First-principles data

- CuInP2Se6 in P-31c, (0001) plane strained biaxially by +1.5%: r2SCAN0 (remark: doubtful: the step to a band edge, which was taken from another method's bands, may not hold here) theoretical VBM–CBM gap 2.00 eV
- ordered In0.5Ga0.5N in Cm, (010) plane strained biaxially by -2.25%: DFT (PBEsol) theoretical VBM–CBM gap 0.58 eV; vs measured: In0.5Ga0.5N (alloy, wurtzite, P63mc): band gap 1.75 eV (film, 295 K, optical absorption)
- spinel Mg2GeO4: DFT (PBE) theoretical VBM–CBM gap 3.34 eV; vs measured: Mg2GeO4 (spinel, Fd-3m): optical gap 5.1 eV (film, spectroscopic ellipsometry)
- LiHfZr2 in Pmm2, -0.75% axial strain in the [001] direction: DFT (PBEsol) theoretical VBM–CBM gap 0.00 eV
- ordered InP0.5As0.5 in P-4m2: hybrid DFT (HSE06) theoretical VBM–CBM gap 0.92 eV
- Ga5AlN5Sb in Cm: DFT (r2SCAN) theoretical VBM–CBM gap 0.00 eV
- Pt3SeS5 in P3m1, +3% (0001) biaxial strain, out-of-plane dimension fixed: DFT (PBE) (remark: doubtful: the gap is so narrow that the bands may be crossed or inverted) theoretical VBM–CBM gap 0.09 eV
- TaNbW2S8 in P-6m2: rev-vdW-DF2 theoretical VBM–CBM gap 0.00 eV
- Ru4GeP in P4mm: rev-vdW-DF2 theoretical VBM–CBM gap 0.00 eV
- cubic BaTiO3, -2.4% axial strain in the [111] direction: HSE03 theoretical VBM–CBM gap 2.85 eV; vs measured: unstrained BaTiO3 (Pm-3m): band gap 3.41 eV (thermal gap from high-temperature equilibrium conductivity (above 600 C), conductivity minimum vs PO2)
- InGaO3 in R32: DFT (LDA) theoretical VBM–CBM gap 1.79 eV; vs measured: InGaO3 (β-Ga2O3 type, C2/m): band gap 3.3 eV (approximate)
- GaAlNP in Cm, +1.6% (001) biaxial strain, out-of-plane dimension fixed: DFT (r2SCAN) theoretical VBM–CBM gap 0.49 eV